{"formula": "triclinic Ag₂Mo₂O₇", "case": "+1% isotropic strain within the (100) plane", "xc": "r²SCAN+rVV10", "calculated smallest direct gap [eV]": 1.782, "measured": "unstrained Ag2Mo2O7 (P-1): smallest direct gap = 2.71 eV (diffuse reflectance)"}